Calculated properties

In3GaP3Sb (R3m), +1.5% uniaxial strain along [1-100] / PET-OMat-S (machine-learned potential) / cell volume per atom: 27.5 Å³ per atom
tetragonal ZrHf2NbN4 (No. 123) / PBEsol+DMFT / largest persistent d-electron local moment in the paramagnet: 0.128 μB / maximum short-time (τ = 0) d-shell moment: 1.607 μB / mass enhancement m*/m: 1.061
MgZn4SeTe4 (Imm2) / MACE-MPA-0 (machine-learned potential) / wavenumber of the lowest-lying optical phonon at the Brillouin zone centre (negative if imaginary): 39.87 1/cm
monoclinic IrBiP (No. 14) / PET-OMat-S (machine-learned potential) / Debye temperature from elastic constants: 296.2 K
orthorhombic YO2 (No. 38) / HSE06+BSE / exciton binding energy (lowest direct state): 1.788 eV / energy of the first bright exciton: 3.588 eV / refractive index n at 589 nm with electron-hole interaction: 2.000
CsCl-type potassium hydride / DFT (LDA) / calculated direct band gap: 3.307 eV
Ag2TeBr6 (R-3) / DFT (LDA) (remark: without LO-TO splitting) / highest-frequency Γ mode without LO–TO splitting: 181 1/cm
In3SbSe2 (I4/mmm), +0.8% uniaxial strain along [110] / DFT (PBEsol) / cell volume per atom: 25.6 Å³ per atom
Mn2CoAl (F-43m), -1.5% biaxial strain in the (110) plane / PBEsol+DMFT / largest persistent d-electron local moment in the paramagnet: 3.022 μB / maximum short-time (τ = 0) d-shell moment: 3.315 μB
Mg3HgTe4 (P-43m), at 6 GPa / DFT (PBEsol) (remark: without LO-TO splitting) / highest-frequency Γ mode without LO–TO splitting: 310 1/cm
tetragonal LaCu2AsP (No. 107) / DFT (LDA) / cell volume per atom: 16.8 Å³ per atom
hexagonal ScNiSi (No. 189) / optPBE-vdW / cell volume per atom: 14.9 Å³ per atom [experiment: ScNiSi (Pnma): volume 14.81 Å³/atom (diffraction)]
cubic LiNbOsSi (No. 216) / DFT (PBEsol) / wavenumber of the lowest-lying optical phonon at the Brillouin zone centre (negative if imaginary): 216.4 1/cm
monoclinic CoZnSi (No. 11) / SevenNet-0 (machine-learned potential) / wavenumber of the lowest-lying optical phonon at the Brillouin zone centre (negative if imaginary): 97.99 1/cm
rhombohedral RbK2Cu3AsP (No. 160) / OFR2 / cell volume per atom: 23.6 Å³ per atom
orthorhombic Cs2AuAs (No. 63) / hybrid DFT (HSE06) / formation energy per atom: -0.53 eV per atom